Calculations on Si₄CGe₃ [Amm2, No. 38] with SevenNet-0 (machine-learned potential) yield an atomic volume of 18.7 Å³/atom.

With HSE06 hybrid DFT, we obtain for W₃Ta [Ama2, No. 40] (remark: doubtful) an average DOS within approximately ±0.2 eV of the Fermi level of 0.550 states/eV per atom.

Calculations on SrPtSb₂ [Cmmm, No. 65] with HSE06 hybrid DFT (remark: without LO-TO splitting) yield a maximum zone-center phonon frequency (no LO-TO splitting) of 190 cm^-1.

Calculations on TaV₂C₃ [P-6m2, No. 187] with AM05 yield an average DOS within approximately ±0.4 eV of the Fermi level of 0.811 states/eV per atom, a spin polarization near EF of 1.61 % and a max. atomic spin moment ms of 0.488 μB.

Calculations on Ta₃NbTe₈ [R-3m, No. 166] with rVV10 (remark: without LO-TO splitting) yield a maximum zone-center phonon frequency (no LO-TO splitting) of 226 cm^-1.

Calculations on InGaAl₃N₅ [Imm2, No. 44] with r2SCAN meta-GGA yield a lattice parameter along the a axis of 3.190 Å, a b lattice parameter of 3.190 Å, a unit-cell parameter c of 22.65 Å, a crystal density of 4.833 g/cm³ and a mean NN distance of 1.930 Å.

With DD-PBE0, we obtain for BN [Fmm2, No. 42] (+3.6% shear strain between [001] and [010]) a computed smallest direct gap of 6.762 eV. As measured, BN (hexagonal (h-BN), P63/mmc) has a smallest direct gap of 6.45 eV (film, doped, 300 K, photocurrent excitation spectroscopy).

With GGA-PBEsol, we obtain for TlInPBi [Cc, No. 9] a highest zone-center phonon frequency of the computed cell of 298.0 cm^-1 and an E_mix (ref. In₂PBi and Tl₂PBi, both I-42d) of 3.052 meV per atom.

With r2SCAN meta-GGA, we obtain for TiPt₂Ni [I4/mmm, No. 139] a phonon contribution to the basal-plane electrical resistivity at 300 K of 19.41 μΩ cm, a c-axis resistivity due to electron-phonon scattering at 300 K of 11.62 μΩ cm, an electron-phonon coupling constant λ of 0.209 and a 300 K electron mean free path of 9.403 nm.

With HSE06 hybrid DFT, we obtain for NaSbSe₂ [R-3m, No. 166] (+1.5% biaxial strain in the (11-20) plane) a computed smallest direct gap of 1.487 eV, an energy relative to the unstrained structure of 2.807 meV per atom and a mean in-plane stress σ∥ (positive = tensile) of 1.133 GPa. As measured, unstrained NaSbSe2 (Fm-3m) has a band gap of 1.3 eV (298 K, approximate).

With r2SCAN meta-GGA, we obtain for Cd₃SnSe₄ [I-42m, No. 121] (-1% uniaxial strain along [100]) (remark: without LO-TO splitting) a maximum zone-center phonon frequency (no LO-TO splitting) of 174 cm^-1.

Calculations on LaCu₂InO₄ [P-3m1, No. 164] (+3% biaxial strain in the (0001) plane) with GGA-PBEsol yield an energy relative to the unstrained structure of 12.74 meV per atom and a mean in-plane stress σ∥ (positive = tensile) of 4.168 GPa.

With HSE06 hybrid DFT, we obtain for WPtCd [P4/nmm, No. 129] (remark: without LO-TO splitting) a maximum zone-center phonon frequency (no LO-TO splitting) of 225 cm^-1.

With DFT-LDA, we obtain for Hf₂ZnN [R-3m, No. 166] an E_f of -1.20 eV per atom.

With PET-OMat-S (machine-learned potential), we obtain for ZrTa2Rh9 [P-3m1] (+2% uniaxial strain along [11-20], other dimensions held) an energy relative to the unstrained structure of 7.824 meV per atom and a uniaxial stress (tension positive) of 8.094 GPa.

Calculations on Ti₄Nb₇Mo [I4/mmm, No. 139] with BEEF-vdW yield an atomic volume of 17.5 Å³/atom.